Calculations on GeO2 [Pnma] with G0W0+BSE yield a n(589 nm) with excitonic effects of 1.859. As measured, GeO2 (quartz, P3121) has a refractive index of 1.735.

With r²SCAN+rVV10, we obtain for orthorhombic LuAlTa2O8 [Cmmm, No. 65] a ΔH_f of -3.33 eV/atom.

With DFT (PBEsol), we obtain for Gd2BiO2 [I4/mmm] (-0.5% uniaxial strain along [001]) an avg. transverse strain ε_T of 0.089 %.

Calculations on Na3Ir3SeS5 [Cm] with DFT (PBEsol) (remark: doubtful) yield a m_e* of 0.34 m0.

Calculations on CdMg3S4 [R-3m] with DFT (r2SCAN) yield a softest optical mode frequency at q = 0 (negative if unstable) of 82.43 cm^-1, an average electronic part of the relative permittivity of 5.472, an isotropically averaged refractive index n(λ → ∞) of 2.339 and a double refraction (n_e − n_o) of -0.002.

With rVV10, we obtain for monoclinic Sn2OH2 [C2/m, No. 12] a K_0 of 16 GPa.

With PET-MAD-S 1.6 (machine-learned potential), we obtain for LiVOsSi [F-43m] an atomic volume of 12.5 Å3/atom.

With r²SCAN+SOC, we obtain for In2Ga4P3Sb3 [P3m1] an atomic volume of 26.3 Å3/atom.

Calculations on NaH2I [Pmmn] with DFT (r2SCAN) yield a ΔH_f of -0.77 eV/atom.

With PET-OMAD-S (machine-learned potential), we obtain for orthorhombic Cu2HgSnSe2Te2 [Fmm2, No. 42] a ΔH_f of -0.17 eV/atom.

Calculations on orthorhombic PbZn2Te3 [Imm2, No. 44] with DFT (PBEsol) yield a softest optical mode frequency at q = 0 (negative if unstable) of 23.81 cm^-1, an average electronic part of the relative permittivity of 9.926 and an isotropically averaged refractive index n(λ → ∞) of 3.151.

With r²SCAN+D3(BJ)-ATM, we obtain for monoclinic CsHS [P2_1/m, No. 11] an atomic volume of 30.3 Å3/atom.

Calculations on LaScIn2O6 [R-3] with DFT (r2SCAN) yield a ΔH_f of -2.73 eV/atom.

With PET-OMat-S (machine-learned potential), we obtain for tetragonal BeAl2Te4 [I-4, No. 82] a K_0 of 34 GPa.

Calculations on cubic TiTaNbIr [F-43m, No. 216] with DFT (PBEsol) yield a softest optical mode frequency at q = 0 (negative if unstable) of 157.5 cm^-1, an electron-phonon coupling strength λ of 0.342 and a 300 K electron mean free path of 6.957 nm.

Calculations on rhombohedral Bi6O8S [R-3, No. 148] with DFT (PBEsol) yield an atomic volume of 17.5 Å3/atom.

With HSE12, we obtain for tetragonal Mg2ZrPd [P4/mmm, No. 123] an average DOS within approximately ±0.2 eV of the Fermi level of 0.674 states/eV per atom.

With rVV10, we obtain for tetragonal MoAu8 [I4/mmm, No. 139] a magnetic moment per atom of 0.32 Bohr magnetons per atom.

With DFT (PBEsol), we obtain for trigonal Cu2GeS3 [P31m, No. 157] an atomic volume of 18.1 Å3/atom.

Calculations on trigonal CoNiCuAl3 [P3m1, No. 156] (biaxial ε_∥ = +0.8%, (11-20) plane) with EAM (force field) yield an atomic volume of 13.5 Å3/atom.

Calculations on delafossite CuAlO2 [R-3m, No. 166] with DFT (PBEsol) yield an atomic volume of 9.9 Å3/atom. Experiment gives CuAlO2 (R-3m) a volume of 10.04 Å³/atom (diffraction).

Calculations on rhombohedral SrZrO3 [R3c, No. 161] (constrained to the CaZrO3 lattice) with hybrid DFT (HSE06) yield a computed VBM–CBM gap of 5.58 eV.

Calculations on cubic LiNi4Sb [F-43m, No. 216] with DFT (PBEsol) yield a VRH Poisson's ratio of 0.353, a polycrystalline longitudinal sound velocity of 5.122 km s⁻¹, a polycrystalline transverse sound velocity of 2.441 km s⁻¹ and a θ_D from elastic constants of 351.9 K.

Calculations on orthorhombic AgAuSn8 [C222, No. 21] (biaxial ε_∥ = -1%, (100) plane) with DFT (PBEsol) (remark: doubtful) yield a ΔE vs. the undeformed cell of 1.313 meV per atom.